Formula  Symmetry  System  observed  Method  Remark  Average volume per atom [Å^3/atom]
naquite (iron monosilicide)  -  under 6 GPa  -  DFT-LDA  -  10.3
PbSiAs2  R3m  at 4.5 GPa  -  DFT-LDA  doubtful: the cell's symmetry or starting geometry may have kept it from a lower structure  24.1
orthorhombic ZrSi3O8  Fmm2  biaxial ε∥ = +3%, (100) plane  -  r2SCAN meta-GGA  -  21.1
α-tin(II) oxide  -  biaxial ε∥ = +2%, (001) plane  unstrained SnO (P4/nmm): volume 17.46 Å³/atom (diffraction)  PBE+D3(BJ)  -  17.9
rhombohedral MgInAlO4  R3m  uniaxial strain ∥ [1-100]: -1%  -  DFT (PBEsol)  -  11.2
trigonal GaAl2As3  P3m1  biaxial ε∥ = -1%, (11-20) plane  -  r2SCAN meta-GGA  -  22.5
cubic titanium (Ti)  Im-3m  -  volume 17.68 Å³/atom (298 K, diffraction)  SCAN  -  17.0
Rh2O3  R-3c  at 1.5 GPa  -  DFT (PBE)  -  10.8
rhombohedral Ni3O2  R-3m  -  -  PET-MAD-S 1.6 (machine-learned potential)  -  10.8
Pt2GeSi  Pmn21  -  -  PET-OMat-S (machine-learned potential)  -  16.1
trigonal GeSiCSn  P3m1  -  -  rev-vdW-DF2  -  19.3
monoclinic Li4Nb3Mn3Te2O16  Cm  uniaxial strain ∥ [010]: +1.2%  -  PET-OMat-S (machine-learned potential)  not the ground state  12.8